WTiN2 (R-3m), external pressure of 4.5 GPa by PBEsol => volume per atom 9.6 A^3/atom
PtInSn (I-4m2) by WC => DOS near EF (about ±0.4 eV) 0.322 states/eV per atom
ilmenite-type SnMnO3 (R-3), biaxial ε∥ = +1.5%, (0001) plane by PBEsol => volume per atom 12.1 A^3/atom; vs expt.: unstrained SnMnO3 (R-3): volume = 12.02 Å³/atom (diffraction)
GaYN2 (R-3m) by WC => ΔEf -0.92 eV per atom
CuBr, 2D form, cell parameters taken from CuI by LDA => lowest zone-centre optic mode frequency (negative when imaginary) 16.41 cm⁻¹
hexagonal close-packed Al by EAM (force field) => ΔE vs. FCC 19.01 meV/atom
rocksalt RbBr by GW (G0W0 from PBE) => theoretical band gap 6.76 eV; vs expt.: band gap = 7.2 eV
WHfO5 (C2) by r2SCAN (remark: doubtful) => effective mass of electrons 2.33 m_e